Calculated properties

| Crystal | Space group | Case | Functional | Remark | Result | lab value |
|---|---|---|---|---|---|---|
| WMo$_3$SeTe$_7$ | Pm, monoclinic | - | PBE+D3(BJ) | - | atomic volume 24 A^3/atom | - |
| TiNbRu$_2$ | P4/mmm, tetragonal | neutral Ti vacancy, 32-atom cell | DFT-LDA | - | D(E) averaged from about 0.4 eV below to about 0.4 eV above E$_F$ 0.598 states/eV per atom | - |
| WMoS$_2$Se$_2$ | Cm, monoclinic | isolated sheet, 1 layer | PBE+D3(BJ) | - | harmonic average of the effective mass of holes over crystal directions 0.547 m_e | - |
| Sn4Si3GeO16 | Pmm2 | - | DFT (PBE) | - | density 5.815 g/cm3; nearest-neighbor distance averaged over all atoms 1.850 angstrom; lattice parameter a 6.494 angstrom; unit cell dimension b 6.514 angstrom; c-axis lattice parameter 5.994 angstrom; average bond length from Ge to its 6 closest atoms 1.941 angstrom | - |
| NiCu(11$\bar{2}$0) slab | P$\bar{6}$m2, hexagonal | 7.4 Å film | optB88-vdW | doubtful: it includes the strain energy of another functional's geometry | E$_{surf}$ 2.5 J m⁻² | - |
| TiH$_2$ | - | slab model of the (101) surface, about 8 Å thick, with F for the outermost H | DFT (PBE) | - | E$_{vac}$ − E$_F$ 4.1 eV | - |
| Sn2S3Se | Imm2 | - | DFT (PBEsol) | - | ΔH$_f$ -0.4 eV atom⁻¹ | - |
| AuIn2 | Fm-3m | - | PBE+D3(BJ) | doubtful: it includes the strain energy of another functional's geometry | ΔH$_f$ -0.2 eV atom⁻¹ | formation enthalpy = -18 kcal/mol (298.15 K) |
| ZrO$_2$(100) slab | P4$_2$/nmc, tetragonal | 9.1 Å film | WC | - | ionization potential (IP) 5.0 eV | - |
| calcite CaCO$_3$ | R$\bar{3}$c, rhombohedral | - | MACE-MPA-0 (machine-learned potential) | - | atomic volume 13 A^3/atom | volume = 12.25 Å³/atom (diffraction) |
| lithium niobite (LiNbO$_2$) | - | neutral Nb vacancy, 32-atom cell | HSE06 hybrid DFT | doubtful: the step to a band edge, which was taken from another method's bands, may not hold here | calculated electronic gap between occupied and empty levels 0.000 eV | - |
| HfMoN$_2$ | P$\bar{6}$m2, hexagonal | - | DFT (PBEsol) | - | Debye characteristic temperature from elastic data 613.1 K | - |
| AuCuSn$_2$ | - | slab model of the (10$\bar{1}$0) surface, about 7 Å thick | RPBE+D3 | - | E$_{vac}$ − E$_F$ 4.1 eV | - |
| spinel ZnRh$_2$O$_4$ | - | - | DFT-LDA | - | atomic volume 11 A^3/atom | volume = 11.12 Å³/atom (diffraction) |
| SnGe3SSe3 | Pm | - | rev-vdW-DF2 | - | ΔH$_f$ -0.3 eV atom⁻¹ | - |
| TaNbS$_2$Se$_2$ | P$\bar{6}$m2, hexagonal | neutral Se vacancy, 24-atom cell | DFT-LDA | doubtful | D(E) averaged from about 0.4 eV below to about 0.4 eV above E$_F$ 0.525 states/eV per atom | - |
| Pb₂SeSO₆ | - | atomically thin sheet | r2SCAN meta-GGA | doubtful: the cell and its end members may not have kept one structure | enthalpy of mixing from the two-dimensional end members PbSeO$_3$ and PbSO$_3$ of the same structure type 1.708 meV/atom | - |
| Mg$_2$Zn$_2$Sn$_3$GeO$_{12}$ | R3, rhombohedral | - | DFT (PBEsol) | doubtful: it includes the strain energy of another functional's geometry | ΔH$_f$ -1.9 eV atom⁻¹ | - |
| Al(110) slab | - | 5.7 Å film | vdW-DF-cx | doubtful | D(E) averaged from about 0.2 eV below to about 0.2 eV above E$_F$ 0.259 states/eV per atom | - |
| Cs$_4$Li$_2$InGaCl$_{12}$ | I4/mmm, tetragonal | - | HSE06@PBE | - | calculated band gap E$_g$ 2.2 eV | - |
| MgCd$_2$Zn$_2$Te$_5$ | Cm, monoclinic | neutral Te vacancy (next to 1 Mg and 3 Zn), 30-atom cell, from the pure elements | DFT (PBEsol) | - | E$_f$ 3.2 eV | - |
| TiAl | P-6m2 | (11-20) surface, 8.5 Å film | DFT (PBEsol) | - | nearest-neighbor distance averaged over all atoms 2.713 angstrom; film thickness t from the outermost nuclear positions 7.000 angstrom; shortest interatomic distance 2.678 angstrom | - |
| YPbPS(110) slab | P4/mmm, tetragonal | 11.5 Å film | optB88-vdW | doubtful | D(E) averaged from about 0.2 eV below to about 0.2 eV above E$_F$ 0.092 states/eV per atom | - |
| ZnTlGaO4 | R3m | (11-20) surface, 8.5 Å film | PBE+D3(BJ) | doubtful: it includes the strain energy of another functional's geometry | E$_{surf}$ 1.0 J m⁻² | - |